DFT results

We ran PBE on a two-dimensional (2D) nanosheet of Se4 Sn1 Zr1 and found that its lattice constant a is 3.792 Å, its lattice constant b is 6.770 Å, its mean distance to the nearest neighbour is 2.713 Å and its height between the outermost atoms is 3.201 Å.
We ran PBE on Ge1 O8 Sn1 Zr2 (Pmm2) and found that its hole mass (harmonic mean over directions) is 1.392 m_e.
When ZnGeN2 (P3m1) (+2.25% biaxial strain in the (0001) plane) is calculated with HSE06, the computed smallest direct gap is 0.287 eV. Measurements on unstrained ZnGeN2 (beta-NaFeO2-type orthorhombic, Pna21) find a band gap of 3.4 eV (powder, UV-vis diffuse reflectance).
We ran PBE+D3(BJ) on Mo3 S7 Ta1 Te1 (Cm) (ε_biax = -1.5% in the (100) plane, all other strains zero) and found that its energy relative to the unstrained cell is 6.982 meV/atom and its mean in-plane stress, positive in tension is -3.913 GPa.
We ran PET-OMat-S (machine-learned potential) on Na2HfMoO6 (R3) (+1.5% uniaxial strain along [1-100]) and found that its volume is 12.3 Å³ per atom.
We ran SevenNet-l3i5 (machine-learned potential) on Ni4SiGe3 (Pm) and found that its volume is 13.2 Å³ per atom.
When wurtzite GaP is calculated with PET-OMat-S+D3(BJ) (machine-learned potential), the lowest optical phonon at the zone centre (negative if imaginary) is 67.06 cm⁻¹.
We ran PBE on HfZr2SnO8 (Pmm2) and found that its electron effective mass is 0.46 electron masses.
When Ge1 N4 Si2 (R3m) is calculated with LDA, the formation energy is -0.99 eV per atom.
We ran PET-MAD-S 1.6 (machine-learned potential) on O6 Pb2 Ti1 Zr1 (P4mm) (-3% axial strain in the [110] direction) and found that its energy relative to the unstrained cell is 6.317 meV/atom and its uniaxial stress, positive in tension is -4.722 GPa.
When Ni1 O1 (R-3m) (+2% [11-20] uniaxial strain, lateral dimensions fixed) is calculated with PBEsol (remark: doubtful), the hole mass (harmonic mean over directions) is 1.008 m_e. When unstrained Ni1 O1 (rocksalt, Fm-3m) is measured, the hole mass is 6 m_e.
When In2CO (P4/mmm) is calculated with PBE, the formation energy is 0.04 eV per atom.
When Hf1 O8 Si2 Zr1 (I-4m2) is calculated with PBE0, the computed smallest direct gap is 7.809 eV.
We ran PBEsol on VPtNi (Imm2) and found that its density of states within about 0.2 eV of the Fermi level is 0.787 states/eV per atom and its mean Fermi velocity is 3.629 10⁵ m/s.
We ran GLLB-SC on Hf2 S3 Se3 Ti1 (P3m1) and found that its computed smallest direct gap is 0.729 eV.
When NbTi3Si2Ge2 (Pmmm) (+2% uniaxial strain along [001], other dimensions held) is calculated with r2SCAN, the density of states within about 0.2 eV of the Fermi level is 0.560 states/eV per atom, the energy relative to the unstrained cell is 4.632 meV/atom and the uniaxial stress, positive in tension is 4.701 GPa.
When RuIr (R-3m) is calculated with PBE, the volume is 14.1 Å³ per atom.
We ran PET-MAD-S 1.6 (machine-learned potential) on Al3 Cu1 Pt1 Ti1 (Amm2) (under 1.5 GPa) and found that its volume is 14.3 Å³ per atom.
We ran PBE on C1 Hf1 Mo1 N1 (P3m1) and found that its density of states within about 0.2 eV of the Fermi level is 0.358 states/eV per atom and its mean Fermi velocity is 3.567 10⁵ m/s.
We ran rSCAN on C1 Sn1 (P6_3mc) (-1.6% axial strain in the [1-100] direction) and found that its computed smallest direct gap is 1.130 eV.
We ran PBE on Al3 N7 Sc2 Y2 (R-3m) and found that its formation energy is -1.38 eV per atom.
When 4H-ZnS ((0001) plane strained biaxially by +1.6%) is calculated with PBE, the lowest optical phonon at the zone centre (negative if imaginary) is 54.65 cm⁻¹, the mean electronic relative permittivity is 5.982 and the long-wavelength refractive index (mean over directions) is 2.446. When unstrained ZnS (phase not stated) is measured, the electronic permittivity is 5.14 (298 K) and the refractive index is 2.368 (single crystal, at 589.3 nm, 300 K).
When a sheet of Mo2Te3S (+1.2% biaxial strain in its plane) is calculated with LDA (remark: doubtful), the ionization energy is 4.96 eV.
When PbZn3SeSTe2 (Cm) is calculated with PET-OMat-S (machine-learned potential), the bulk modulus is 36 GPa.